[rev-vdW-DF2] rhombohedral Cd2ZnTe3 (No. 160): average volume per atom = 33 Å^3/atom
[diffusion Monte Carlo on cohesion (with LDA's fixed nodes)] trigonal Cs2TeO3 (No. 147): E_coh (DMC) = 3.43 eV/atom
[r²SCAN] monoclinic WON (No. 14): modulus of elasticity in shear = 133 GPa, Young's modulus E = 351 GPa
[r2SCAN+rVV10] monoclinic Rb2ZrO3 (No. 12): formation energy from the elements = -2.6 eV/atom
[r²SCAN] trigonal Gd2AuO3F (No. 156): formation energy from the elements = -3.1 eV/atom
[r2SCAN+U] orthorhombic GaAsO4 (No. 63), no spin: average volume per atom = 11 Å^3/atom; vs expt.: GaAsO4 (P3121): volume = 13.63 Å³/atom (293 K, diffraction)
[PBEsol+U+V (U and V by linear response)] tetragonal CaVHO2 (No. 123), element: V: largest atomic magnetic moment from PBEsol+U+V = 1.29 μB
[r²SCAN] orthorhombic TaNiIr2 (No. 40): net spin moment = 0.1 μB/atom
[r2SCAN+rVV10] monoclinic Fr4SnPo2Se (No. 15): average volume per atom = 50 Å^3/atom
[r²SCAN] trigonal KCr3O8 (No. 164): crystallographic density Dx = 2.99 g/cm^3, atomization energy per atom = 4.88 eV/atom
[r2SCAN+rVV10] monoclinic In2Th3I14 (No. 5): formation energy from the elements = -1.2 eV/atom
[PBEsol+DMFT at 600 K] monoclinic NiFe2F6 (No. 12), double counting: following, kelvin: 600: minimum of the magnetic-ion character at the VBM and at the CBM (DMFT, 0 if gapless or if the gap is set by a wide band) = 88 %
[PBE] TiCrCo2 (Fm-3m): crystallographic density Dx = 7.23 g/cm^3, decomposition energy ΔEd (compound minus competing phases) = 92 meV atom⁻¹, atomization energy per atom = 5.01 eV/atom, N(EF) = 0.60 per eV per atom
[HSE06] hexagonal BaCuSb (No. 194): theoretical minimum direct band gap = 0.62 eV
[r²SCAN] monoclinic Na6Mn5Te8 (No. 5): formation energy from the elements = -0.9 eV/atom
[r²SCAN] Ni2In3Sn (Fmm2): crystallographic density Dx = 8.73 g/cm^3, atomization energy per atom = 3.42 eV/atom, N(EF) = 0.47 per eV per atom
[r2SCAN+rVV10] orthorhombic LiBO2 (No. 33): average volume per atom = 7 Å^3/atom; vs expt.: LiBO2 (P21/c): volume = 9.26 Å³/atom (diffraction)
[r²SCAN] monoclinic HfV2S4 (No. 10): crystallographic density Dx = 5.29 g/cm^3, decomposition energy ΔEd (compound minus competing phases) = -4 meV atom⁻¹, atomization energy per atom = 5.46 eV/atom, N(EF) = 0.05 per eV per atom
[HSE06] CuBr (I4/m): theoretical minimum direct band gap = 3.22 eV; vs expt.: CuBr (cubic, F-43m): band gap = 2.94 eV (300 K, direct)
[r²SCAN] LiTh2Co3 (P63/mmc): net spin moment = 0.0 μB/atom
[r2SCAN+U+rVV10 fit to orders, mean field] tetragonal Rb2MnCl5 (No. 123), transition: Néel: mean-field Néel temperature T_N from energy mapping = 213 K
[r²SCAN] tetragonal Ti3Al5Ge2 (No. 139): crystallographic density Dx = 4.44 g/cm^3, decomposition energy ΔEd (compound minus competing phases) = 60 meV atom⁻¹, atomization energy per atom = 4.39 eV/atom, N(EF) = 0.38 per eV per atom
[PBE] Gd3Si5 (P-62m): compression modulus = 69 GPa
[AFQMC on cohesion (with the RPA's size correction)] TlAsTeO6 (P312): atomisation energy per atom calculated with AFQMC = 3.85 eV/atom, correlation share of E_coh = 63 %